| crystal | symmetry | system | expt. | theory | remark | result |
|---|---|---|---|---|---|---|
| Ge3N4 | I-43d | substitutional gallium impurity at the germanium site (GaGe), substitution level 1/12 | - | SevenNet-0 (machine-learned potential) | - | energy of substitution 0.4 eV |
| TaNbC | P3m1 | P substituting for C, 1 in 9 | - | SCAN | - | density of electronic states g(E) within roughly 0.4 eV on either side of the Fermi level 0.354 states/eV per atom |
| (110) rutile GeO2 surface | - | d_slab = 12.5 Å | - | PBE+D3(BJ) | doubtful: it includes the strain energy of another functional's geometry | E_surf 1.3 J/m² |
| orthorhombic SnSe | Pnma | nanosheet, 1-layer-thick film | SnSe (alpha phase monolayer, staggered black-phosphorus type, Pnma): band gap 2.12 eV (monolayer, film, 4.2 K, scanning tunneling spectroscopy) | HSE06@PBE | doubtful: the k-points may have missed a band edge, or a crossing of bands | calculated energy band gap 1.5 eV |
| FeCo2Ni | P4/mmm | - | - | EAM (force field) | - | C44 104.9 GPa |
| CoIr3 | Pm-3m | - | - | DFT-PBE | - | ΔH_f 0.1 eV per atom |
| NbSe2 | P6_3/mmc | nanosheet, 1-layer-thick film | - | PET-OMAD-S (machine-learned potential) | doubtful: it includes the strain energy of another functional's geometry | ΔH_f -0.9 eV per atom |
| (100) Sc5InN6 surface | C2/m | d_slab = 4.8 Å | - | DFT-PBEsol | - | E_surf 3.2 J/m² |
| ReRu3 | P63/mmc | (0001) surface, 6.4 Å film | - | optB88-vdW | doubtful: it includes the strain energy of another functional's geometry | E_surf 2.9 J/m² |
| MgCuP | Pnma | - | - | DFT-PBE | - | calculated energy band gap 0.0 eV |
| SnSi4C3Ge2 | Cm | neutral silicon vacancy (VSi) (site 2 of 4), supercell of 30 atoms | - | AM05 | - | density of electronic states g(E) within roughly 0.4 eV on either side of the Fermi level 0.194 states/eV per atom |
| (110) fct CoPt surface | - | d_slab = 11.3 Å | - | DFT-PBE | - | workfunction 4.9 eV |
| LiAlO2 | P41212 | (001) surface, 7.9 Å film | - | PBE+D3(BJ) | - | valence band maximum below the vacuum level 6.3 eV |
| W3MoN4 | Cm | substitutional boron impurity at the nitrogen site (BN) (next to 6 W), substitution level 1/12 | - | DFT-PBE | - | unit cell dimension a 7.613 angstrom; b 2.888 angstrom; unit-cell parameter c 7.644 angstrom; mean distance between the dopant and its 6 nearest neighbours 2.213 angstrom; volume change per atom 0.568 % |
| GeSiN2O | P21 | (100) surface, 9.6 Å film | - | DFT (LDA) | - | valence band maximum below the vacuum level 7.2 eV |
| (110) PbSnTe2 surface | P4/mmm | d_slab = 19.4 Å | - | RPBE | doubtful: it includes the strain energy of another functional's geometry | E_surf -0.1 J/m² |